First-principles data

Calculations on the (010) surface of HfSiO4 (hafnium silicate) in No. 65 (6.5 Å thick film) with DFT (r2SCAN) yield an E_surf of 1.15 J/m2. With MACE-MPA-0+D3(BJ) (machine-learned potential), we obtain for a sheet of 3R-MoSSe in R3m (4 layers) a cleavage energy Ecl of 0.58 J/m2. Calculations on the (100) surface of ZrSiO4 (zirconium silicate) in No. 119 (3.7 Å thick film) with DFT (PBEsol) yield a computed VBM–CBM gap of 3.79 eV. As measured, bulk ZrSiO4 (amorphous) has a band gap of 6.0 eV. With DFT (PBEsol), we obtain for the (11-20) surface of wurtzite mercury telluride (4.6 Å thick film) an E_vac − E_CBM of 3.52 eV. In the lab, HgTe (F-43m) shows an electron affinity of 5.5 eV. Calculations on the (001) surface of Co2GeSi in No. 4 (4.5 Å thick film) with DFT (PBEsol) yield an E_vac − EF of 4.68 eV. With DFT (PBEsol), we obtain for Bi2O2Se in I4/mmm an enthalpy of formation of -1.05 eV atom⁻¹. In experiments on Bi2O2Se (I4/mmm), the formation enthalpy is -438 kJ/mol, or -0.907 eV per atom (give or take 0.035, at 298 K, from decomposition pressures). Calculations on the (0001) surface of α-quartz silica in No. 154 (5.5 Å thick film) with HSE06@PBE yield an E_vac − E_CBM of 4.21 eV. Measurements on SiO2 (amorphous) find an electron affinity of 0.9 eV (298 K). With hybrid DFT (HSE06), we obtain for CsRbPdBr5Cl in Imm2 (remark: doubtful: it includes the strain energy of another functional's geometry) a mixing enthalpy with respect to F-43m CsRbPdCl6 and F-43m CsRbPdBr6 of 1.574 meV atom⁻¹. With DFT-LDA, we obtain for the (110) surface of CsCl-type AlNi (4.1 Å thick film) an E_vac − EF of 4.79 eV. As measured, it has a work function of 4.81 eV (CsCl structure (B2), (110) face, photoemission low-energy cutoff). With DFT (PBEsol), we obtain for the (100) surface of LaCu2Si2 in No. 139 (8.2 Å thick film) an E_surf of 1.64 J/m2. With PBE+D3(BJ), we obtain for a neutral Pb vacancy in MgPbI4 in P-3m1 (24-atom cell) an average nearest-neighbor outward relaxation at the defect site of -0.201 angstrom and a maximum host-atom displacement of 0.210 angstrom. Calculations on the (010) surface of Ga2AlP3 in No. 44 (11.7 Å thick film) with DFT (PBE) yield an E_vac − E_VBM of 5.51 eV. With HSEsol, we obtain for the (100) surface of HfTiO4 in C2 (7.3 Å film) a computed VBM–CBM gap of 4.69 eV. As measured, HfTiO4 (orthorhombic, Pbcn) has an optical gap of 3.42 eV (film, annealed, indirect allowed transition, XPS Hf:Ti 0.38:0.62, optical absorption). With DFT (PBE), we obtain for WMoO6 in No. 6 (remark: doubtful: it includes the strain energy of another functional's geometry) an enthalpy of formation of -1.98 eV atom⁻¹. Calculations on a nanosheet of Ti2N2ClBr in No. 25 (2 ML) with DFT-LDA (remark: doubtful) yield an E_vac − E_CBM of 5.66 eV. With RPBE, we obtain for the (010) surface of NbVO5 in No. 8 (3.7 Å thick film) a computed direct band gap of 2.284 eV. Calculations on neutral C on the N site in TiHfCN in No. 123 (+0.5% biaxial strain in the (001) plane of the ordered structure, 32-atom supercell) with DFT (PBE) yield a density of states N(E) averaged over approximately EF ± 0.4 eV of 0.264 states/eV per atom. Calculations on the (11-20) surface of MgCd2Te3 in P3m1 (4.6 Å film) with PBE+D3(BJ) yield a computed VBM–CBM gap of 2.41 eV. With DFT (r2SCAN), we obtain for a neutral Al vacancy in AlAs in Pa-3 (32-atom cell, Al-rich) (remark: doubtful: it includes the strain energy of another functional's geometry) a defect formation enthalpy ΔHf of 3.37 eV. With DFT (PBEsol), we obtain for Pb at the Sb position (4-fold site) in Ni2AuAlSb2 in No. 160 (1/8 substitution) a unit cell dimension a of 4.180 angstrom, a unit-cell parameter c of 21.02 angstrom, an average distance from the impurity site to the 4 nearest atoms of 2.596 angstrom and a lattice volume change on a per-atom basis of 0.833 %. With PET-OMAD-S (machine-learned potential), we obtain for the (11-20) surface of Cd3Zn2S3Se2 in No. 160 (6.1 Å thick film) an E_surf of 0.43 J/m2. Calculations on Sc at the Nb position in NbMoSe3Te in No. 156 (1/4 substitution) with r2SCAN+rVV10 yield a substitution energy E_sub of -0.85 eV. With DFT (PBE), we obtain for the (111) surface of cubic strontium fluoride in No. 225 (13.5 Å thick film) an E_vac − E_CBM of 1.36 eV. With DFT-LDA, we obtain for V2NbN3 in No. 187 a density of states N(E) averaged over approximately EF ± 0.4 eV of 0.213 states/eV per atom. With DFT (PBEsol), we obtain for the neutral Ba vacancy in BaInBO3F2 in No. 190 (48-atom simulation cell, with respect to the elemental phases) a defect formation enthalpy ΔHf of 10.95 eV. Calculations on a sheet of MoReS4 in Cm (2 layers) with MS2 yield a density of states N(E) averaged over approximately EF ± 0.2 eV of 0.449 states/eV per atom. Calculations on Hf2VSe6 in No. 12 with PBE+D3(BJ) yield a V/N of 22.4 Å3/atom. With DFT (PBE), we obtain for In at the Zn position in Zn3Al2S6 in No. 146 (1/9 substitution) (remark: doubtful: the moment doesn't fit the electron count, so bands are partly filled on this k-mesh) a computed max. energy gap near EF of 1.915 eV and a computed HOMO-LUMO gap of 0.000 eV. Calculations on the neutral Cd vacancy in ScCdAlO4 in No. 160 (28-atom simulation cell, with respect to the elemental phases) with DFT (r2SCAN) (remark: doubtful: it includes the strain energy of another functional's geometry) yield a defect formation enthalpy ΔHf of 5.08 eV. With PW91, we obtain for kotoite (Mg3B2O6) (remark: doubtful: it includes the strain energy of another functional's geometry) an enthalpy of formation of -2.82 eV atom⁻¹. With r2SCAN+SOC, we obtain for a neutral H interstitial in W in Im-3m (32-atom cell, from the pure elements) (remark: doubtful: it includes the strain energy of another functional's geometry) a defect formation enthalpy ΔHf of 1.00 eV. Calculations on L11 NiCu in R-3m with DFT (PBEsol) yield a V/N of 10.8 Å3/atom.